[r2SCAN] Ca2MgPd2 intermetallic in Immm: cell parameter a = 4.314 angstrom, lattice parameter b = 5.903 angstrom, lattice parameter c = 8.914 angstrom, calculated density = 4.642 g/cc, average nearest-neighbor distance ⟨d_NN⟩ = 2.839 angstrom, shortest interatomic distance = 2.664 angstrom
[r2SCAN] Cd2Zn4SeTe5 in P1, Sb substituting for Zn (site 1 of 4), 1 in 8: cell parameter a = 4.388 angstrom, lattice parameter b = 7.625 angstrom, lattice parameter c = 11.85 angstrom, change in cell volume per atom = 2.425 %
[PBEsol] platinum silicide (PtSi), (100) thin film, ca. 8 Å thick: cell parameter a = 3.608 angstrom, lattice parameter b = 5.913 angstrom, average nearest-neighbor distance ⟨d_NN⟩ = 2.385 angstrom, thickness excluding van der Waals radii = 7.316 angstrom
[r2SCAN] Cu3Au-type PtCu3, Y-for-Pt substitution, substituted fraction x = 1/8: cell parameter a = 3.718 angstrom, doped-site bond distance d_avg, averaged over the 12 nearest neighbours = 2.716 angstrom, change in cell volume per atom = 2.882 %
[PBEsol] Mg3V2O8 in Cmce, Na substituting for V, 1 in 4: cell parameter a = 6.190 angstrom, lattice parameter b = 11.60 angstrom, lattice parameter c = 8.531 angstrom, doped-site bond distance d_avg, averaged over the 4 nearest neighbours = 2.180 angstrom, change in cell volume per atom = 6.875 %
[PBEsol] Cu3Au-type PtNi3, Sb-for-Pt substitution, substituted fraction x = 1/8: cell parameter a = 3.608 angstrom, doped-site bond distance d_avg, averaged over the 12 nearest neighbours = 2.577 angstrom, change in cell volume per atom = 0.740 %
[r2SCAN] PdSe2 in Pa-3, In substituting for Pd, 1 in 8: cell parameter a = 6.304 angstrom, doped-site bond distance d_avg, averaged over the 6 nearest neighbours = 2.799 angstrom, change in cell volume per atom = 3.243 %
[r2SCAN] Mn2Pt2Ni7 intermetallic in C2/m: cell parameter a = 8.152 angstrom, lattice parameter b = 3.648 angstrom, lattice parameter c = 9.315 angstrom, calculated density = 11.32 g/cc, average nearest-neighbor distance ⟨d_NN⟩ = 2.498 angstrom, lattice angle β of the conventional cell = 105.3 °
[r2SCAN] β1-Cu3Al, Hf-for-Al substitution, substituted fraction x = 1/8: cell parameter a = 5.823 angstrom, doped-site bond distance d_avg, averaged over the 8 nearest neighbours = 2.627 angstrom, change in cell volume per atom = 2.047 %
[r2SCAN] LaIr2Ge2 in P4/nmm: cell parameter a = 4.289 angstrom, lattice parameter c = 10.17 angstrom [experimental value: a = 4.273, c = 10.134 Å (CaBe2Ge2 type)]
[r2SCAN] tantalum vanadium oxide (TaVO5) in Pnma, Al-for-vanadium substitution, substituted fraction x = 1/4: cell parameter a = 11.94 angstrom, lattice parameter b = 5.556 angstrom, lattice parameter c = 6.979 angstrom, doped-site bond distance d_avg, averaged over the 4 nearest neighbours = 1.741 angstrom, change in cell volume per atom = 0.512 %
[r2SCAN] A15 Mo3Ge in Pm-3n, Ni-for-Ge substitution, substituted fraction x = 1/8: cell parameter a = 4.925 angstrom, doped-site bond distance d_avg, averaged over the 12 nearest neighbours = 2.724 angstrom, change in cell volume per atom = -0.581 %
[r2SCAN] hafnium vanadium nitride (Hf2VN3) in P-3m1, W-for-vanadium substitution, substituted fraction x = 1/4 (remark: doubtful): cell parameter a = 3.163 angstrom, lattice parameter c = 7.471 angstrom, doped-site bond distance d_avg, averaged over the 6 nearest neighbours = 2.198 angstrom, change in cell volume per atom = 0.878 %
[r2SCAN] HfZrMoZn intermetallic in F-43m: cell parameter a = 6.646 angstrom
[r2SCAN] RuPSe in P21/c: cell parameter a = 5.936 angstrom, lattice parameter b = 5.949 angstrom, lattice parameter c = 6.016 angstrom, calculated density = 7.116 g/cc, average nearest-neighbor distance ⟨d_NN⟩ = 2.393 angstrom, lattice angle β of the conventional cell = 112.0 ° [experimental value: density = 7.14 g/cm³ (arsenopyrite type, 298 K, X-ray density)]
[r2SCAN] TiGaF6 in R-3: cell parameter a = 5.065 angstrom, lattice parameter c = 13.45 angstrom
[r2SCAN] Ge4Si3 in Cm, Al-for-Ge substitution (site 6 of 8), substituted fraction x = 1/24: cell parameter a = 17.19 angstrom, lattice parameter b = 3.934 angstrom, lattice parameter c = 9.646 angstrom, doped-site bond distance d_avg, averaged over the 4 nearest neighbours = 2.441 angstrom, change in cell volume per atom = 0.246 %
[r2SCAN+D3(BJ)] 6R-TaS2 in R3m, Se-for-Ta substitution (site 2 of 2), substituted fraction x = 1/8: cell parameter a = 3.380 angstrom, lattice parameter c = 35.75 angstrom, doped-site bond distance d_avg, averaged over the 6 nearest neighbours = 2.547 angstrom, change in cell volume per atom = 2.558 %
[r2SCAN] cubic Ti3Sb, Ga-for-Sb substitution, 25% Ga-doped: cell parameter a = 5.180 angstrom, doped-site bond distance d_avg, averaged over the 12 nearest neighbours = 2.808 angstrom, change in cell volume per atom = -1.571 %
[r2SCAN] L10 CoPt in P4/mmm, Mg-for-Pt substitution, substituted fraction x = 1/16: cell parameter a = 2.673 angstrom, lattice parameter c = 3.747 angstrom, doped-site bond distance d_avg, averaged over the 12 nearest neighbours = 2.691 angstrom, change in cell volume per atom = 0.295 %
[r2SCAN] YNi2B2C in I4/mmm: cell parameter a = 3.523 angstrom, lattice parameter c = 10.38 angstrom [experimental value: a = 3.526 Å (diffraction)]
[r2SCAN] rock-salt HfC in Fm-3m: cell parameter a = 4.641 angstrom [experimental value: a = 4.64 Å]
[r2SCAN+rVV10] Nb2Pt3S6Se4 in P3m1, Cr-for-Nb substitution (next to 6 S), substituted fraction x = 1/6: cell parameter a = 3.545 angstrom, lattice parameter c = 28.12 angstrom, doped-site bond distance d_avg, averaged over the 6 nearest neighbours = 2.442 angstrom, change in cell volume per atom = -0.014 %
[PBEsol] CsRbHgSn intermetallic in Amm2: cell parameter a = 6.999 angstrom, lattice parameter b = 11.56 angstrom, lattice parameter c = 8.375 angstrom